{"formula": "Zr2Rh2In", "sg": "P4/mbm", "case": "(100) surface, 3.7 Å film", "xc": "r²SCAN", "calculated band gap [eV]": 0.0}
{"formula": "Ti4MoIr3", "sg": "I4/mmm", "xc": "r²SCAN+SOC", "calculated band gap [eV]": 0.0}
{"formula": "tetragonal KAgSe", "sg": "P4/nmm, no. 129", "case": "(100) facet, 13.3 Å film", "xc": "HSEsol", "calculated band gap [eV]": 1.3}
{"formula": "trigonal In2Sn7", "sg": "P-31m, no. 162", "case": "(0001) facet, 8.6 Å film", "xc": "vdW-DF-cx", "calculated band gap [eV]": 0.0}
{"formula": "tetragonal Cs4SnPb3Br12", "sg": "I4/m, no. 87", "xc": "HSE", "calculated band gap [eV]": 2.1}
{"formula": "orthorhombic ScZr7", "sg": "Immm, no. 71", "case": "(100) facet, 7.8 Å film", "xc": "HSE", "calculated band gap [eV]": 0.0}
{"formula": "cubic MgPtAgGa", "sg": "F-43m, no. 216", "case": "(110) facet, 8.9 Å film", "xc": "HSE", "calculated band gap [eV]": 0.0}
{"formula": "tetragonal Ti5ZnGa2", "sg": "I4/mmm, no. 139", "case": "(100) facet, 7.9 Å film", "xc": "HSE", "calculated band gap [eV]": 0.0}
{"formula": "Ti3MoC3", "sg": "Cmcm", "case": "(001) surface, 10.7 Å film", "xc": "HSE12s", "calculated band gap [eV]": 0.0}
{"formula": "TiSe", "case": "(11-20) film, about 8 Å thick, with S for the outermost Se", "xc": "HSE", "calculated band gap [eV]": 0.0}
{"formula": "Ir2PtNiAl4", "sg": "P4mm", "case": "(110) surface, 4.2 Å film", "xc": "HSE", "calculated band gap [eV]": 0.0}
{"formula": "hexagonal Mn", "sg": "P6_3/mmc, no. 194", "case": "(0001) facet, 5.9 Å film", "xc": "PBEsol+DMFT", "calculated band gap [eV]": 0.0, "experimental value": "bulk Mn (P4132): band gap 0 eV (a metal, no gap)"}
{"formula": "tetragonal AgFeAsO4", "sg": "I-4, no. 82", "xc": "GGA-PBEsol", "calculated band gap [eV]": 0.0}
{"formula": "monoclinic BaPt2Sb2", "sg": "C2/m, no. 12", "xc": "HSE03", "calculated band gap [eV]": 0.0, "experimental value": "band gap 0 eV (monoclinic variant of CaBe2Ge2 type, a metal, no gap)"}
{"formula": "orthorhombic RuIr", "sg": "Pmma, no. 51", "case": "(001) facet, 4.7 Å film", "xc": "HLE17", "calculated band gap [eV]": 0.0}
{"formula": "Ag5In4", "sg": "P-1", "case": "(001) surface, 8.8 Å film", "xc": "r²SCAN+D3(BJ)", "calculated band gap [eV]": 0.0}
{"formula": "Co2Se3", "sg": "R-3c", "case": "(0001) surface, 7.7 Å film", "xc": "LDA", "calculated band gap [eV]": 0.0}
{"formula": "Pt3Ni", "case": "(100) film, about 8 Å thick, with V for the outermost Ni", "xc": "r²SCAN", "calculated band gap [eV]": 0.0}
{"formula": "orthorhombic Sc2Se3", "sg": "Fddd, no. 70", "case": "(010) facet, 8.0 Å film", "xc": "HSE", "calculated band gap [eV]": 1.8, "experimental value": "bulk Sc2Se3 (Fddd): band gap 2.13 eV"}
{"formula": "hexagonal La3MnGa3Ge2", "sg": "P-62m, no. 189", "case": "(10-10) facet, 18.7 Å film", "xc": "GGA-PBEsol", "remark": "not the ground state", "calculated band gap [eV]": 0.0}
{"formula": "Sr4In2Ga", "case": "film, in (10-11) orientation,, about 14 Å thick (on the ordered crystal's own axes), with La for the outermost Sr", "xc": "GGA-PBEsol", "calculated band gap [eV]": 0.0}
{"formula": "cubic V", "sg": "Pm-3n, no. 223", "xc": "r²SCAN", "calculated band gap [eV]": 0.0, "experimental value": "V (Im-3m): band gap 0 eV (a metal, no gap)"}
{"formula": "ReTe2", "sg": "P-1", "case": "sheet, 2 layers", "xc": "HSE06+D3", "calculated band gap [eV]": 1.2}
{"formula": "orthorhombic ScHf2NiCu2Al3", "sg": "Amm2, no. 38", "case": "(010) facet, 16.7 Å film", "xc": "HSE", "calculated band gap [eV]": 0.0}
{"formula": "monoclinic K2ScSbTe4", "sg": "P2/m, no. 10", "xc": "r²SCAN", "calculated band gap [eV]": 1.4}
{"formula": "trigonal CdZn3S2Te2", "sg": "P3m1, no. 156", "case": "(11-20) facet, 4.1 Å film", "xc": "r²SCAN+SOC", "calculated band gap [eV]": 2.8}
{"formula": "hexagonal Sc2Co3Ga", "sg": "P6_3/mmc, no. 194", "case": "(10-10) facet, 8.6 Å film", "xc": "HISS", "calculated band gap [eV]": 0.0}
{"formula": "orthorhombic Hf2N", "sg": "Pnnm, no. 58", "xc": "r²SCAN+D3(BJ)-ATM", "calculated band gap [eV]": 0.0}
{"formula": "L12 TiAl3", "case": "(111) facet, 11.4 Å film", "xc": "r²SCAN+rVV10", "calculated band gap [eV]": 0.0, "experimental value": "bulk TiAl3 (phase not stated): band gap 0 eV (metallic, no gap)"}
{"formula": "TiVAl2", "case": "film, in (100) orientation,, about 8 Å thick ({110} on the underlying tetragonal axes)", "xc": "HSE", "calculated band gap [eV]": 0.0}
{"formula": "hexagonal Cr2WMoN4", "sg": "P-6m2, no. 187", "case": "(11-20) facet, 4.2 Å film", "xc": "PBEsol+DMFT", "calculated band gap [eV]": 0.0}
{"formula": "wolframite-type GaNbO4", "case": "(010) facet, 16.7 Å film", "xc": "HISS+SOC", "calculated band gap [eV]": 5.3}